Calculated properties

1. Y8CuAl3 (space group P63mc, No. 186): r2SCAN formation energy -0.29 eV/atom
2. Li2Co(CO3)2 (space group P21/c, No. 14): r2SCAN+U shifted to the HSE06 gap onset of direct absorption at 1 per μm 5.88 eV, theoretical onset above band gap 1.01 eV, onset of direct absorption at 10 per μm 6.16 eV, direct absorption at 589 nm 0.00 per μm, efficiency of an ideal solar cell 0.5 μm thick by direct absorption 0.0 %
3. C13H17NO (space group P21, No. 4): r2SCAN+rVV10 nearest neighbours (H–N) 1.02 Å, nearest neighbours (C–H) 1.08 Å, nearest neighbours (C–O) 1.24 Å, nearest neighbours (C–C) 1.39 Å
4. Cu2SiSe3 (space group Cc, No. 9): r2SCAN elastic constant (C46) -10.1 GPa
5. Ag4Zn2Sn (space group I4/mmm, No. 139): r2SCAN electrons per atom (filled shells, Sn 5p) 3.0, band centre from the Fermi level (filled shells, Sn 5p) -3.12 eV
6. RbNbTeO6 (space group Imma): r2SCAN field gradient Vzz (Rb) 0.45 ×10²¹ V/m², field gradient's asymmetry (Rb) 0.76, quadrupole coupling size (Rb) 1.45 MHz, highest NQR line (Rb) 0.793 MHz, field gradient Vzz (Nb) -8.22 ×10²¹ V/m², field gradient's asymmetry (Nb) 0.51
7. Ba2Pt3ZnGa4 (space group P-4m2, No. 115): r2SCAN theoretical band gap 0.00 eV
8. Cs3RbMn2Br9 (space group P-3m1, No. 164): r2SCAN+U+rVV10 site moments (Mn) 4.31 μB
9. MnInO3 (indium manganite) (space group P63cm, No. 185): r2SCAN+U shifted to the HSE06 gap refractive index at long wavelengths 2.15, electronic permittivity 4.63, refractive index at 589 nm 2.28, birefringence at long wavelengths 0.107, birefringence at 589 nm 0.064, onset of direct absorption at 1 per μm 2.50 eV
10. LaIrGa (space group Pnma, No. 62): r2SCAN (remark: metallic, and in good metals electrons carry most of the heat) bulk over shear modulus 5.39, longitudinal sound speed 3.60 km/s, transverse sound speed 1.39 km/s, mean sound speed 1.57 km/s, Debye temperature 170 K, minimum lattice thermal conductivity 0.47 W/(m K)
11. UTiCl6 (space group C2/m): r2SCAN+U+rVV10 formation energy -2.01 eV/atom
12. Bi2TeSe2 (space group Immm): r2SCAN with spin–orbit coupling r2SCAN gap with the coupling 0.00 eV; vs lab value: Bi2TeSe2 (alloy, R-3m): band gap 0.25 eV (ARPES at 10-80 K)
13. tetragonal copper chromite (space group I41/amd, No. 141): GW (G0W0@HSE06) theoretical least direct gap 2.78 eV, theoretical band gap with spin-orbit coupling 2.69 eV, distance between the two spins' valence tops 1.13 eV, distance between the two spins' conduction bottoms 1.40 eV, quasiparticle weight at valence top 0.75, quasiparticle weight at conduction bottom 0.69
14. Na4Dy3ScTe8 (space group R-3m): r2SCAN+rVV10 mean electron effective mass 0.62 m_e
15. CsAgPuCl5 (space group C2/c, No. 15): r2SCAN+U sizes of spin moments (with spin-orbit coupling, Pu) 4.57 μB, net spin moment (with spin-orbit coupling) 4.86 μB per formula unit
16. K4(O2)3 (space group Cc): HSE06 theoretical least direct gap 0.29 eV